GGA-PBEsol predicts that Ca4AsSe2Cl in I4/mmm (remark: doubtful) has a directionally averaged hole effective mass (harmonic mean) of 0.510 m₀. r²SCAN gives TiPt$_2$Ge$_3$ in Pm a cell volume per atom of 17 Å3/atom. r²SCAN predicts that SrBiAsO$_6$ in P312 (+2.4% biaxial strain in (0001), no Poisson relaxation) has a calculated E$_g$ of 1.7 eV. PET-MAD-S 1.6 (machine-learned potential) gives ordered ZnS$_{0.5}$Se$_{0.5}$ in R3m a direction-averaged lattice contribution to the thermal conductivity at 300 K of 18.64 W m-1 K-1, a lattice thermal conductivity κ$_⊥$ (normal to c) at 300 K of 18.51 W m-1 K-1, a κ$_L$ along the c axis at 300 K of 18.90 W m-1 K-1 and a directionally averaged lattice thermal conductivity at 300 K without isotope scattering of 19.59 W m-1 K-1. PET-MAD-S 1.6 (machine-learned potential) gives TiSi$_2$C$_3$ in P6$_3$mc a single-crystal elastic constant C44 of 78.00 GPa, a VRH Poisson's ratio of 0.243, a longitudinal sound velocity v$_l$ (polycrystalline) of 10.14 km s⁻¹, a transverse sound velocity v$_t$ of the polycrystalline aggregate of 5.907 km s⁻¹ and a Debye temperature Θ$_D$ from the average sound velocity of 871.5 K. HSE gives V$_2$RhGa in P4/mmm a calculated E$_g$ of 0.0 eV. LDA predicts that ScGaCO in R$\bar{3}$m has a directionally averaged hole effective mass (harmonic mean) of 0.294 m₀. MACE-MPA-0 (machine-learned potential) predicts that Ta$_3$Cu$_2$ in I4/mmm (pressurized to 4 GPa) has a lowest zone-center optical phonon frequency (negative if imaginary) of 83.75 cm^-1. mTASK gives HgInAlTe$_4$ in I$\bar{4}$ (remark: doubtful) a conduction-band effective mass of 0.19 m₀. HSE12 predicts that Ta$_2$Co$_3$Cu in R$\bar{3}$m (shear strain of +6.75% between the [0001] and [1$\bar{1}$00] directions) (remark: without LO-TO splitting) has an ω$_{max}$(Γ) of 443 cm^-1. LDA predicts that 27R-SiC in R3m has a calculated smallest direct gap of 3.144 eV. As measured, SiC (cubic, F-43m) has a smallest direct gap of 6.0 eV (300 K). PBE0 predicts that LaLuO$_3$ in P$\bar{6}$m2 has a calculated E$_g$ of 3.9 eV. Experiment gives LaLuO3 (Pnma) an optical gap of 5.6 eV (at an unstated temperature, on a single crystal).